Simulation summary

Formula; Symmetry; Case; observed; Theory; Remark; Result
trigonal CsCdBiBr6; P312, no. 149; -; -; DFT (LDA); -; "lowest optical phonon frequency at Γ (imaginary shown as negative) 15.39 cm⁻¹; mean electronic dielectric constant ε∞ 3.745; polarization-averaged long-wavelength refractive index 1.935; double refraction (ne − no) -0.200"
monoclinic Y2Se3; C2/m, no. 12; (001)-plane biaxial strain: -3%; -; hybrid DFT (HSE06); -; calculated bandgap energy 1.83 eV
D022 VPt3; I4/mmm, no. 139; (100)-plane biaxial strain: +1%; -; MEAM (force field); -; lowest optical phonon frequency at Γ (imaginary shown as negative) 122.6 cm⁻¹
tetragonal La2ScCu; P4mm, no. 99; -; -; DFT-PBEsol; without LO-TO splitting; highest-frequency Γ mode without LO–TO splitting 165 cm⁻¹
TiIr2Al; I4/mmm; -; -; DFT (r2SCAN); -; "ab-plane electron-phonon resistivity at 300 K 323.5 uOhm cm; c-axis electron-phonon resistivity at 300 K 11.09 uOhm cm; e-ph coupling constant 0.602; mean free path of electrons at 300 K 7.504 nm"
CsAg2Cl3; Immm; -; -; DFT-PBEsol; -; electron effective mass 0.33 m_e
AlVO4; F-43m; -2% biaxial strain in the (001) plane; -; DFT (LDA); -; "strain energy 3.669 meV atom⁻¹; mean in-plane normal stress in the tension-positive convention -1.430 GPa"
tetragonal K2HgSiSe4; I-42m, no. 121; under uniaxial strain of -2.4% in the [001] direction; -; DFT (r2SCAN); -; average transverse strain 0.460 %
rhombohedral CaGeTe2; R-3m, no. 166; at a pressure of 1 GPa; -; DFT-PBEsol; -; "lowest optical phonon frequency at Γ (imaginary shown as negative) 83.21 cm⁻¹; mean electronic dielectric constant ε∞ 13.89; polarization-averaged long-wavelength refractive index 3.727"
Pd4GeSi; P4/mmm; -; -; DFT-PBEsol; -; "stiffness matrix element C44 54.23 GPa; Poisson's ratio (Hill) 0.354; aggregate compressional wave velocity VP 5.103 km s⁻¹; transverse elastic wave velocity in the polycrystal 2.423 km s⁻¹; Debye temperature from elastic constants 324.7 K"
tetragonal CoPdNi2N; P4/mmm, no. 123; -; -; MACE-MPA-0 (machine-learned potential); -; formation energy 0.00 eV atom⁻¹
orthorhombic WTi3C4; Pmm2, no. 25; -; -; HISS; -; calculated bandgap energy 0.00 eV
NbMoSi4; P4/mmm; -; -; DFT (r2SCAN); -; "crystallographic density Dx 5.966 g/cm^3; average nearest-neighbor distance 2.627 angstrom; cell parameter a 3.232 angstrom; c 8.024 angstrom; avg. NN distance at the Nb site (10 neighbors) 2.677 angstrom"
tetragonal FrCsAt2; P4/mmm, no. 123; ε_biax = +1.6% in the (001) plane, all other strains zero; -; hybrid DFT (HSE06); -; calculated bandgap energy 3.47 eV
4H-SiC; -; (10-10)-plane biaxial strain: -1%; unstrained SiC (3-layer polytype, F-43m): highest zone-centre phonon = 795 cm⁻¹ (Raman); DFT (r2SCAN); without LO-TO splitting; highest-frequency Γ mode without LO–TO splitting 950 cm⁻¹
orthorhombic H2HgNCl; Pmma, no. 51; under uniaxial strain of +1% in the [010] direction; -; r2SCAN+D3(BJ); without LO-TO splitting; highest-frequency Γ mode without LO–TO splitting 3365 cm⁻¹
tetragonal ordered Mg0.5Cd0.5SiAs2; I-4, no. 82; under uniaxial strain of +2.4% in the [110] direction; -; DFT-PBEsol; -; volume 23.6 Å3/atom
tetragonal CoNiZn2; P4/mmm, no. 123; -; -; PET-OMat-S (machine-learned potential); -; formation energy -0.12 eV atom⁻¹
monoclinic Tl3SCl; C2/m, no. 12; -; -; rMGGAC; -; calculated bandgap energy 0.25 eV
wurtzite AlP; P63mc; +1.6% biaxial strain in the (0001) plane; "unstrained AlP (sphalerite, F-43m): thermal conductivity = 92 W/(m K) (300 K); unstrained AlP (zincblende, F-43m): thermal conductivity = 90 W/(m K) (298 K)"; PET-OMat-S (machine-learned potential); -; "mean phonon thermal conductivity κph at a temperature of 300 K 73.94 W m⁻¹ K⁻¹; in-plane (⊥ c) lattice thermal conductivity at 300 K 74.92 W m⁻¹ K⁻¹; lattice thermal conductivity in the c direction at 300 K 71.97 W m⁻¹ K⁻¹; directionally averaged lattice thermal conductivity at 300 K without isotope scattering 73.94 W m⁻¹ K⁻¹"
trigonal Ni2CuAl2; P3m1, no. 156; -; -; DFT-PBEsol; -; "N(E) within ~0.2 eV of EF 0.551 states/eV per atom; GH 57.25 GPa; Young's modulus (Voigt–Reuss–Hill average) 152.0 GPa; stiffness matrix element C11 238.2 GPa; stiffness matrix element C12 117.8 GPa; stiffness matrix element C13 77.33 GPa"
tetragonal MgScNO; P4/mmm, no. 123; under uniaxial strain of -1.2% in the [001] direction; -; DFT (r2SCAN); -; "cell parameter a 3.124 angstrom; c 4.318 angstrom; crystallographic density Dx 3.911 g/cm^3; average nearest-neighbor distance 2.159 angstrom; minimum first-shell coordination distance d_min of O 2.159 angstrom; d_max from O to its first coordination shell 2.209 angstrom"
tetragonal CsRbCaCl4; I4mm, no. 107; -; -; DFT (LDA); -; calculated bandgap energy 4.92 eV
orthorhombic Sr2Mg4Pt2SnPb; Amm2, no. 38; -; -; optB88-vdW; -; formation energy -0.61 eV atom⁻¹